Q: What does OFR2 give for Hf3AuN (Pm-3m)?
A: The cell volume per atom is 16.5 Å³ per atom.

As measured, unstrained SrBi2O6 (P-31m) has a volume of 15.77 Å³/atom (diffraction).
Task: estimate the MACE-MPA-0+D3(BJ) (machine-learned potential) result for SrBi2O6 (P-31m) (+2% strain applied along the [11-20] axis).
Answer: cell volume per atom 16.4 Å³ per atom

Q: What does MACE-MPA-0 (machine-learned potential) give for LiO (P63/mmc) (started as wurtzite)?
A: The cell volume per atom is 10.1 Å³ per atom.

Task: estimate the DFT-r2SCAN result for MgZn2HgTe4 (I-4).
Answer: cell volume per atom 31.4 Å³ per atom

Task: estimate the DFT-r2SCAN result for WMnGaC (P-6m2) (remark: doubtful).
Answer: cell volume per atom 12.4 Å³ per atom

Q: What does DFT-HSE06 give for Sr3C (Cmme) (P = 2 GPa)?
A: The cell volume per atom is 33.2 Å³ per atom.

Experiment gives MgH2 (P42/mnm) a volume of 10.27 Å³/atom (diffraction).
Q: What does MACE-MPA-0 (machine-learned potential) give for gamma-MgH2 (Pbcn)?
A: The cell volume per atom is 10.1 Å³ per atom.

Q: What does DFT-r2SCAN give for AgInS2O8 (C2/m)?
A: The cell volume per atom is 13.5 Å³ per atom.

Measurements on Cd2Ta2O7 (Fd-3m) find a volume of 12.71 Å³/atom (diffraction).
Q: What does DFT-PBEsol give for cadmium pyrotantalate (C2/m)?
A: The cell volume per atom is 15.5 Å³ per atom.

Task: estimate the DFT-PBEsol result for Sc3Ni4Zn2 (C2/m).
Answer: cell volume per atom 14.3 Å³ per atom

Q: What does DFT-r2SCAN give for Mg2Sc6O (Fm-3m) (-4.5% biaxial strain in the (110) plane)?
A: The cell volume per atom is 19.6 Å³ per atom.

Q: What does PET-MAD-S 1.6 (machine-learned potential) give for Nb2Sn3Ge (Fdd2) (+1.2% uniaxial strain along [001])?
A: The cell volume per atom is 21.4 Å³ per atom.

In the lab, unstrained MoO3 (Pnma) shows a volume of 12.69 Å³/atom (diffraction).
Task: estimate the rev-vdW-DF2 result for orthorhombic molybdenum trioxide (biaxially strained by +0.8% in the (100) plane).
Answer: cell volume per atom 12.8 Å³ per atom

Task: estimate the DFT-r2SCAN result for ordered Hf0.25Zr0.75Si2 (Cm) (Imm2-type ordering).
Answer: cell volume per atom 16.6 Å³ per atom

Task: estimate the rev-vdW-DF2 result for Pt3SSe5 (P31m) (+0.5% uniaxial strain along [11-20]).
Answer: cell volume per atom 20.3 Å³ per atom

Task: estimate the PET-MAD-S 1.6 (machine-learned potential) result for LiS8 (Cm) (P = 4.5 GPa).
Answer: cell volume per atom 19.6 Å³ per atom